Experiment gives HgI (I4/mmm) a volume of 34.92 Å³/atom (150 K, diffraction). According to rev-vdW-DF2, moschelite (mercury(I) iodide) has a mean atomic volume of 36 A^3/atom. At the DFT (PBE) level, Nb2W2Mo in #139 ((001)-plane biaxial strain: +3%) shows a mean atomic volume of 17 A^3/atom. According to DFT (PBEsol), ordered In0.75Al0.25P0.75As0.25 in #156 has an enthalpy of formation of -0.3 eV atom⁻¹. At the r2SCAN meta-GGA level, ordered MgGe0.5Si0.5N2 in #7 (10 GPa) shows a computed bandgap of 4.5 eV. At the rVV10 level, Ni11Ge2Te4 in #99 ((001)-plane biaxial strain: -1%) shows a mean atomic volume of 16 A^3/atom. When Au (Fm-3m) is measured, the volume is 16.96 Å³/atom (diffraction). According to DFT (PBEsol), Au in C2/m has a mean atomic volume of 17 A^3/atom. According to PET-MAD-S 1.6 (machine-learned potential), ordered Hf0.75Zr0.25O2 in #121 (uniaxially strained by +1% along [001]) has a strain energy per atom of 1.067 meV/atom and a longitudinal stress in uniaxial tension (+) or compression (−) of 2.953 GPa. At the DFT (PBE) level, CrB-type scandium monosilicide shows a mean atomic volume of 18 A^3/atom. At the DFT (PBEsol) level, MgZn5O6 in #156 (uniaxially strained by +2% along [1-100]) shows a strain energy per atom of 1.549 meV/atom. At the DFT (PBE) level, Sr2ZrSnO6 in #87 (2.5 GPa) shows a computed min. direct gap of 4.330 eV. According to MACE-MPA-0 (machine-learned potential), LiGdSe2 in #166 has a mean atomic volume of 24 A^3/atom. According to GFN1-xTB (tight binding), GeSi7 in R3m (-0.8% biaxial strain in the (0001) plane) (remark: doubtful: the gap is so narrow that the bands may be inverted) has an average electron effective mass of 0.30 m_0.